Calculated properties

HSE06 hybrid DFT gives CaBe(CO3)2 (space group C2) a calculated band gap Eg of 7.59 eV.

r2SCAN meta-GGA gives Y3In (space group Pm-3m) a maximum local magnetic moment of 0.41 μB, a spontaneous magnetization of 0.18 T, a magnitude of the spin polarisation P at the Fermi energy of 56 % and a magnetic energy difference ΔE = E_other − EFM (lowest-energy other order) of 12 meV per magnetic atom.

HSE06 hybrid DFT predicts that CsHgCl3 (space group Pmm2) has a calculated lowest direct bandgap of 3.90 eV.

r2SCAN meta-GGA gives Rb2AlF5 (space group P4/mmm) a crystal density of 3.37 g/cc, a formation energy ΔEcp relative to the most competing phases of -7 meV/atom and an E_coh of 4.70 eV per atom.

r2SCAN+rVV10 gives Li3LuF6 (space group C2) a mean atomic volume of 11.6 A^3/atom.

r2SCAN meta-GGA gives CaAlTaO5 (space group C2/c) a crystal density of 5.41 g/cc, a formation energy ΔEcp relative to the most competing phases of 6 meV/atom and an E_coh of 6.80 eV per atom.

r2SCAN, averaged at 300 K gives MgIn2Se4 (space group R-3m) a mean hole effective mass mh* of 2.53 m0.

vdW-DF3-opt2 gives matlockite-type YOCl a net magnetization of 0.00 μB/atom.

r2SCAN meta-GGA gives YCuSi (space group P63/mmc) a mean atomic volume of 18.6 A^3/atom. As measured, it has a volume of 18.49 Å³/atom (diffraction).

DFT (PBE) gives Sn3RuMoO4 (space group R3m) a mean atomic volume of 17.5 A^3/atom.

r2SCAN+rVV10 predicts that ThNI (space group P4/nmm) has a mean atomic volume of 26.1 A^3/atom.

phonons alone in r2SCAN, at 300 K predicts that MgPt (space group P4/mmm) has a r2SCAN electron mean free path at room temperature of 50.1 nm.

HSE06 hybrid DFT predicts that ordered MoSe1.5S0.5 (space group P-6m2) has a calculated band gap Eg of 1.71 eV.

r2SCAN meta-GGA gives orthorhombic BeSiN2 a net magnetization of 0.00 μB/atom.

r2SCAN meta-GGA predicts that NiSnS (space group Pca21) has a mean atomic volume of 17.0 A^3/atom.

the Bethe-Salpeter equation (on r2SCAN's bands) gives SrPbBr2F2 (space group P4mm) (gap: HSE06) a BSE binding energy of the lowest singlet exciton of 0.369 eV, a first bright exciton energy above S1 of 0.000 meV, a splitting between the lowest singlet and the first non-dark singlet of 0.000 meV, a total oscillator strength of the lowest bright exciton of 0.61 per nm³, a lowest bright exciton oscillator strength for optimally polarised light of 1.8 per nm³ and an exciton singlet–triplet splitting of 92.1 meV.

HSE06 hybrid DFT predicts that ThH2Br2 (space group P-4m2) has a calculated band gap Eg of 3.29 eV.

r2SCAN+U+rVV10 gives Rb2MnCrBr6 (space group I4/m) a net magnetization of 0.00 μB/atom.

r2SCAN+rVV10 gives LiIn2PS2 (space group P-4m2) a calculated Kane parameter Ep for the transition across the lowest direct bandgap of 4.01 eV and a calculated optical absorption edge minus bandgap of 0.09 eV.

DFT (PBEsol) predicts that SrTl2Pb (space group P4/mmm) has a net magnetization of 0.00 μB/atom.

r2SCAN meta-GGA gives Mg4PdAg2Bi (space group P4/mmm) a crystal density of 6.72 g/cc, a formation energy ΔEcp relative to the most competing phases of 65 meV/atom, an E_coh of 2.67 eV per atom and an electronic DOS g(EF) of 0.28 per eV per atom.

r2SCAN+rVV10 predicts that LiSnSe2 (space group I41/amd) has a calculated band gap Eg of 0.00 eV.

DFT (PBE) gives Tl2CuTaSe4 (space group Fddd) a net magnetization of 0.00 μB/atom.

HSE06 hybrid DFT gives Cs2KSbBr6 (space group Fm-3m) a calculated lowest direct bandgap of 3.59 eV.